{"compound": "monoclinic VTi₅C₆", "space_group": "No. 12", "system": "fluorine interstitial (Fᵢ)", "method": "r²SCAN", "remark": "with one C atom pushed out of its site", "volume change on inserting one F atom [Å³]": 11.4}
{"compound": "orthorhombic Ag₂SrGeS₄", "space_group": "No. 23", "method": "an optimally tuned hybrid (PBE-based, with a spin-orbit correction)", "calculated difference between the minimum direct gap and the fundamental gap with the optimally tuned hybrid functional [eV]": 0.22}
{"compound": "thortveitite-type indium digermanate", "space_group": "No. 12", "method": "r²SCAN", "volume [Å³/atom]": 13, "experiment": "volume = 12.54 Å³/atom (diffraction)"}
{"compound": "tetragonal AgLaSb₂", "space_group": "No. 129", "system": "(103) slab", "method": "r2SCAN+rVV10", "vacuum work function [eV]": 4.0}
{"compound": "monoclinic ScSbS₃", "space_group": "No. 11", "method": "r2SCAN+rVV10", "modulus of rigidity (G) [GPa]": 19, "Young's modulus E [GPa]": 49}
{"compound": "tetragonal dipotassium acetylide", "space_group": "No. 142", "method": "r2SCAN+rVV10", "heat of formation [eV atom⁻¹]": 0.1}
{"compound": "cubic Cu₃Pt", "space_group": "No. 221", "system": "(110) slab", "method": "r²SCAN", "vacuum work function [eV]": 4.7}
{"compound": "monoclinic Sc₆GeSe₅", "space_group": "No. 12", "method": "r²SCAN", "net magnetization [μB per atom]": 0.0}
{"compound": "monoclinic RhW₁₅B₁₆", "space_group": "No. 5", "system": "(113) slab", "method": "r²SCAN", "surface energy per unit area [J m-2]": 2.3}
{"compound": "triclinic Ga₁₆Bi₈SeS₃₁", "space_group": "No. 1", "method": "r2SCANh", "net magnetization [μB per atom]": 0.0}
{"compound": "Ag2CdGeS4", "space_group": "I-4", "method": "r2SCAN+rVV10", "modulus of rigidity (G) [GPa]": 12, "Young's modulus E [GPa]": 35}
{"compound": "orthorhombic NiNbB₃", "space_group": "No. 63", "system": "(131) slab, no spin", "method": "PBEsol", "vacuum work function [eV]": 4.7}
{"compound": "hexagonal Th₂Si₃", "space_group": "No. 191", "system": "(0001) slab", "method": "r²SCAN", "remark": "on the Th side of (0001), next to Th", "r2SCAN dissociative adsorption energy of H₂ (adjacent fragments) [eV]": -2.10}
{"compound": "rhombohedral UBi₆O₁₂", "space_group": "No. 148", "method": "r²SCAN", "net magnetization [μB per atom]": 0.0}
{"compound": "triclinic SnCdAg₂Se₃S", "space_group": "No. 1", "method": "r2SCAN+rVV10", "volume [Å³/atom]": 26}
{"compound": "tetragonal MgAg₂SiTe₄", "space_group": "No. 82", "system": "carriers: holes", "method": "HSE06 with spin-orbit coupling where it matters, averaged at 300 K, over all directions", "average effective mass of holes with the HSE06 hybrid functional [m₀]": 0.61}
{"compound": "monoclinic Hf₆ScN", "space_group": "No. 15", "method": "PBEsol", "bulk modulus K [GPa]": 118}
{"compound": "monoclinic Hg₂Ge₂AsP₃", "space_group": "No. 5", "system": "chlorine interstitial (Clᵢ)", "method": "the study of a defect (r2SCAN, against HSE06's band edges)", "E_form (mid-gap Fermi level, growth conditions favoring the defect) [eV]": 2.59, "energy to form the interstitial from its elemental reservoir at a mid-gap Fermi level [eV]": 0.87}
{"compound": "triclinic Co₂As₂O₅", "space_group": "No. 2", "method": "r2SCAN+U", "bulk modulus K [GPa]": 47}
{"compound": "tetragonal Cu₂PtSc", "space_group": "No. 139", "system": "(001) slab", "method": "r²SCAN", "surface energy per unit area [J m-2]": 1.7}
{"compound": "trigonal ZnGeTeO₆", "space_group": "No. 150", "method": "the study of doping limits (r2SCAN, against HSE06's band edges)", "p-type pinning level E_pin − E_VBM [eV]": 2.01, "n-type pinning energy below the CBM [eV]": 0.38}
{"compound": "trigonal GeSb₄Se₄", "space_group": "No. 164", "method": "r²SCAN", "energy cost of the most favourable interchange of two atoms of different species [eV]": 0.00}
{"compound": "TlCa2Cl5", "space_group": "Cmcm", "method": "r2SCAN+rVV10", "volume [Å³/atom]": 29}
{"compound": "hexagonal CoCaOS", "space_group": "No. 186", "method": "HSE06", "calculated min. direct gap [eV]": 3.32}